Task: estimate the HSE06 hybrid DFT result for hexagonal ZrIrP [P-62m].
Answer: volume 15.3 Å³ per atom

Q: What does HSE06+D3(BJ) give for monoclinic ZrSnS4 [P2/m]?
A: The volume is 21.7 Å³ per atom.

Task: estimate the DFT-LDA result for Sc2BiGaO [P4/mmm].
Answer: volume 18.5 Å³ per atom

Q: What does r2SCAN meta-GGA give for YTl2BiSeS3 [Pm]?
A: The volume is 27.6 Å³ per atom.

Q: What does DFT (PBEsol) give for monoclinic CoInSi [P2_1/m] (+3% biaxial strain parallel to (010))?
A: The volume is 15.7 Å³ per atom.

Q: What does HSE06 hybrid DFT give for orthorhombic Ti2Ga3N5 [Imm2]?
A: The volume is 11.7 Å³ per atom.

Task: estimate the DFT (PBEsol) result for tetragonal MgCu2In [P4/mmm].
Answer: volume 15.6 Å³ per atom

Task: estimate the PBEsol+D3 result for InSnSb [F-43m].
Answer: volume 29.1 Å³ per atom

Q: What does DFT (PBEsol) give for tetragonal Pb3Zn2Te5 [I-4m2]?
A: The volume is 37.6 Å³ per atom.

Task: estimate the DFT (PBEsol) result for rhombohedral In2B3P4As [R3m].
Answer: volume 16.7 Å³ per atom

Q: What does DFT-LDA give for tetragonal Ba4SbTe2I [I4/mmm]?
A: The volume is 41.1 Å³ per atom.

Task: estimate the BLYP result for In [I4/mmm] (+1% uniaxial strain along [001]).
Answer: volume 31.8 Å³ per atom
Measurements on unstrained In (I4/mmm) find a volume of 25.49 Å³/atom (diffraction).

Task: estimate the PBE0-1/3 result for tetragonal Ag2HgSnS4 [I-42m].
Answer: volume 24.7 Å³ per atom

Task: estimate the HSE12+SOC result for rhombohedral CuGeAsTe [R3m].
Answer: volume 24.5 Å³ per atom

Task: estimate the HSE06 hybrid DFT result for SrNiSi [P4/nmm] (-1% biaxial strain in the (001) plane).
Answer: volume 23.2 Å³ per atom

Task: estimate the DFT (PBEsol) result for trigonal WSi5C6 [P3m1].
Answer: volume 10.7 Å³ per atom

Task: estimate the mBEEF result for cubic Er3InO [Pm-3m].
Answer: volume 21.9 Å³ per atom

Task: estimate the HSE06 hybrid DFT result for orthorhombic Li2SnO3 [Cmmm] (uniaxial [100] strain of +1.2%).
Answer: volume 10.3 Å³ per atom

Task: estimate the vdW-DF3-opt2 result for K2Pb2O3 [I213].
Answer: volume 21.0 Å³ per atom
As measured, it has a volume of 21.31 Å³/atom (diffraction).

Task: estimate the r2SCAN meta-GGA result for tetragonal SrCdBiF [P4/nmm] (uniaxial [110] strain of +1%).
Answer: volume 24.7 Å³ per atom

Task: estimate the r2SCAN meta-GGA result for tetragonal YPdZnGa2 [I-4m2].
Answer: volume 18.1 Å³ per atom

Task: estimate the DFT (PBEsol) result for orthorhombic CaAg2Ge2 [Fmmm].
Answer: volume 19.8 Å³ per atom
Experimentally, CaAg2Ge2 (I4/mmm) has a volume of 20.49 Å³/atom (diffraction).

Task: estimate the DFT (PBEsol) result for hexagonal SrMgGa4 [P-6m2].
Answer: volume 20.6 Å³ per atom

Q: What does DFT (PBEsol) give for monoclinic Lu2Sn2O7 [C2/m]?
A: The volume is 15.4 Å³ per atom.